Simulation summary

When HfZrSi2O8 (space group I-4) is calculated with HSE06@PBE, the computed band gap E_g is 6.4 eV.

When stannite-type Cu2HgGeS4 (-1% equibiaxial strain in (001)) is calculated with SevenNet-0 (machine-learned potential), the strain energy is 0.906 meV per atom and the direction-averaged in-plane stress σ_ip (positive for tension) is -0.706 GPa.

We ran PBE on TiNi2Al (space group Fm-3m) and found that its average volume per atom is 13 Å³/atom.

When antiperovskite Ca3PbO is calculated with MACE-MPA-0 (machine-learned potential), the average volume per atom is 24 Å³/atom. In experiments on it, the volume is 22.77 Å³/atom (diffraction).

When In2Al2PBi3 (space group Pmm2) (+2.4% biaxial strain in the (010) plane) is calculated with PBEsol, the strain energy is 8.601 meV per atom and the direction-averaged in-plane stress σ_ip (positive for tension) is 1.822 GPa.

When KSn3P3 (space group Pnma) (uniaxial strain ε = -1.2% along [010]) is calculated with PBE, the average volume per atom is 29 Å³/atom.

When CsCdI2Br (space group Fmmm) is calculated with LDA, the energy per atom referenced to the Pmmm atomic arrangement is 19.20 meV per atom.

We ran PBE on Ta3VO10 (space group Pm) (remark: doubtful: it includes the strain energy of another functional's geometry) and found that its formation enthalpy is -2.7 eV/atom.

We ran PBE on GeSi6C7 (space group R3m) (same cell size and shape as SnSi6C7) and found that its computed minimum direct band gap is 3.083 eV.

We ran PET-MAD-S 1.6 (machine-learned potential) on YSc2AlN4 (space group C2/m) (remark: without LO-TO splitting) and found that its highest optical phonon frequency at Γ is 675 cm⁻¹.

We ran r2SCAN+SOC on delafossite CuScO2 (space group R-3m) and found that its average volume per atom is 13 Å³/atom. In the lab, it shows a volume of 12.75 Å³/atom (diffraction).

When silicon carbide (space group Amm2) is calculated with Tersoff (force field), the lowest optical phonon frequency at Γ (imaginary shown as negative) is 275.5 cm⁻¹.

We ran PBE on W2MoO9 (space group P-3m1) (+1.6% uniaxial deformation along [0001], cell otherwise fixed) (remark: doubtful: the gap is so narrow that the bands may be inverted) and found that its hole effective mass m_h* harmonically averaged over directions is 1.712 m0.

We ran Stillinger-Weber (force field) on ordered ZnS0.5Te0.5 (space group P3m1) and found that its isotropic shear modulus μ (Hill approximation) is 36.46 GPa, its modulus of elasticity (Hill average) is 96.98 GPa, its elastic tensor component C11 is 173.4 GPa, its elastic tensor component C12 is 87.75 GPa, its elastic tensor component C13 is 58.42 GPa and its elastic tensor component C33 is 123.1 GPa.

When AgInCl4 (space group C2/m) is calculated with WC, the computed minimum direct band gap is 1.775 eV.

We ran MACE-MPA-0 (machine-learned potential) on TiV (space group I4_1/amd) (remark: without LO-TO splitting) and found that its highest optical phonon frequency at Γ is 158 cm⁻¹.